Simulation summary

Bi1 Mn1 N1 Sn1 in P3m1 | MACE-MPA-0 (machine-learned potential) (remark: not the ground state; doubtful: it relaxed to a cell whose proportions differ from the given one's by over 8%) | C44: 0.40 GPa | Poisson's ratio (Voigt–Reuss–Hill average): 0.418
ordered Ge0.375Si0.625 in Amm2 | LDA | theoretical min. direct gap: 0.531 eV
ordered ZnS0.5Te0.5 in P3m1, P3m1 chemical order, 12% hetero-pairs | LDA | E_form: -0.60 eV/atom
Nb1 O4 Zr1 in P-4m2 | SevenNet-0 (machine-learned potential) | atomic volume: 11.4 Å³/atom
Sb1 Sc1 Se1 Te2 in Imm2 | PBEsol | E_form: -0.47 eV/atom
S1 Se1 Sn1 in Cm, biaxially strained by +2% in the (001) plane, cell otherwise fixed | PBE+D3(BJ) | electron effective mass: 0.35 m₀
Ba2 O6 Ru1 Ta1 in P4/mmm | PBEsol | density: 8.275 g/cm^3 | average nearest-neighbor distance ⟨dNN⟩: 2.144 Å | a: 4.041 Å | cell parameter along the c axis: 8.019 Å | average Ru-site bond length (6 nearest neighbors): 2.031 Å
CdSe in Fm-3m | PBE | average electron speed at the Fermi level: 4.190 10⁵ m/s | polycrystalline shear modulus in the Voigt-Reuss-Hill approximation: 27.52 GPa | Young's modulus E in the Hill approximation: 71.82 GPa | relative energy E_rel (reference: P3221 structure): 42.68 meV atom⁻¹ [expt.: CdSe (P63mc): shear modulus 15.3 GPa, Young's modulus 42 GPa]
Ge1 Nb1 Si1 Zr1 in Pmm2 | PET-OMat-S (machine-learned potential) | atomic volume: 17.7 Å³/atom
BaSrTi2O6 in Amm2, +3% biaxial strain in the (001) plane | PBE | maximum distance from Ba to its first-shell neighbors: 2.977 Å | strain component in the direction normal to (001): -1.353 %
Cu1 I1 P1 Sb1 in P3m1 | PBE+D3(BJ) | a: 3.903 Å | cell parameter along the c axis: 7.047 Å | density: 6.129 g/cm^3 | average nearest-neighbor distance ⟨dNN⟩: 2.652 Å
ilmenite-type zinc metastannate, +0.5% isotropic strain within the (10-10) plane | revPBE+D3(BJ) | theoretical band-gap energy: 1.47 eV [expt.: unstrained ZnSnO3 (R-3): optical gap 3.7 eV (at an unstated temperature, by optical absorption)]
P1 S1 Te2 Y2 in P-3m1 | SevenNet-0 (machine-learned potential) (remark: doubtful: it relaxed to a cell whose proportions differ from the given one's by over 8%) | E_form: -1.07 eV/atom
Ba1 Ca1 O6 Ti2 in P4/mmm, -0.8% axial strain in the [110] direction | r²SCAN | atomic volume: 12.1 Å³/atom
Au1 Ga1 S2 in P-6m2 | PBE+D3(BJ) | density of states within about 0.4 eV of the Fermi energy: 0.428 states/eV per atom
As2 Ga5 P2 Sb1 in Cm, -1.5% isotropic strain within the (001) plane | PBEsol+D3(BJ) | electron effective mass: 0.06 m₀
As4 B2 Ba3 in P2_12_12_1, +1% isotropic strain within the (010) plane | PBE (remark: doubtful) | electron effective mass: 0.70 m₀
GaAl2N3 in C222, at 5 GPa | PBEsol | electron effective mass: 0.37 m₀
Be1 Cd2 S3 in P3m1 | PBEsol | electron effective mass: 0.18 m₀
TiTaVSi6 in P2, +2% biaxial strain in the (100) plane, other dimensions held | PET-MAD-S 1.6 (machine-learned potential) | total energy per atom referenced to zero strain: 13.57 meV atom⁻¹ | average in-plane stress (σxx + σyy)/2 (tensile > 0): 7.647 GPa
InGaO3 in Cm, -0.75% uniaxial strain along [010] | PBEsol | maximum distance from O to its first-shell neighbors: 2.182 Å | average transverse strain: 0.211 %
Ir1 Si2 Ti1 in P2_1/m | r²SCAN | a: 4.685 Å | lattice constant b: 3.982 Å | cell parameter along the c axis: 6.163 Å | density: 8.688 g/cm^3 | average nearest-neighbor distance ⟨dNN⟩: 2.435 Å | lattice angle β of the conventional cell: 99.93 deg
Si2GeO6 in C222, +1% biaxial strain in the (001) plane | r²SCAN (remark: doubtful) | hole effective mass (harmonic mean over directions): 2.791 m₀
indium monoselenide (InSe) in Pnma | PBEsol | atomic volume: 25.5 Å³/atom
Ga2 In1 P3 in P3m1, -1.2% isotropic strain within the (11-20) plane | HSE06@PBE | theoretical band-gap energy: 1.60 eV
NaSbO3 in Cmcm | BLYP | electron effective mass: 0.48 m₀
rock-salt scandium nitride in Fm-3m, +4.5% isotropic strain within the (001) plane | SevenNet-0 (machine-learned potential) | lowest optical-branch frequency at the BZ center (negative for an imaginary mode): 150.9 1/cm
Co1 Ni1 V6 in Pm-3, +3% axial strain in the [001] direction | PET-OMat-S (machine-learned potential) | atomic volume: 12.8 Å³/atom
Sn2PtSSe5, sheet | PBE (remark: doubtful) | valence band maximum below the vacuum level: 5.63 eV
fcc iron | r²SCAN (remark: not the ground state) | total magnetic moment per atom: 2.65 μ_B/atom [expt.: Fe (fcc, Fm-3m): saturation moment per atom 2.5 μB (film, metastable fcc, epitaxial, high-spin, lattice constant 3.65 A)]
rock-salt cesium bromide in Fm-3m, -4.5% isotropic strain within the (001) plane | r²SCAN | atomic volume: 45.2 Å³/atom
Nd2Co19Si3 in C2/m | PBE | E_form: -0.22 eV/atom